| Formula | Symmetry | System | Method | Result | observed |
|---|---|---|---|---|---|
| epsilon-molybdenum trioxide | - | Fe-for-Mo substitution, on 1 of 8 sublattice sites | HSE06 | computed largest energy gap near the Fermi level 2.336 eV; computed highest occupied to lowest unoccupied eigenvalue gap 2.336 eV; net magnetic moment of the simulation cell (spin only) 4 μ_B; max. atomic spin moment ms 4.026 μ_B | undoped MoO3 (orthorhombic layered, Pnma): band gap 3.0 eV |
| copper zinc silicon sulfide | Pmn21 | Au-for-Cu substitution, 12.5% Au doping | r2SCAN | computed largest energy gap near the Fermi level 1.709 eV; computed highest occupied to lowest unoccupied eigenvalue gap 1.709 eV | undoped Cu2ZnSiS4 (orthorhombic, wurtzite-derived, Pmn21): band gap 3.04 eV |
| AcNaPb2S4 | I4/mmm | Ca-for-Na substitution, on 1 of 4 sublattice sites | HSE06 | computed largest energy gap near the Fermi level 1.346 eV; computed highest occupied to lowest unoccupied eigenvalue gap 0.000 eV | - |
| LiNbO3-type zinc metastannate | R3c | - | OFR2 | computed largest energy gap near the Fermi level 1.386 eV; computed highest occupied to lowest unoccupied eigenvalue gap 1.386 eV | band gap 3.4 eV |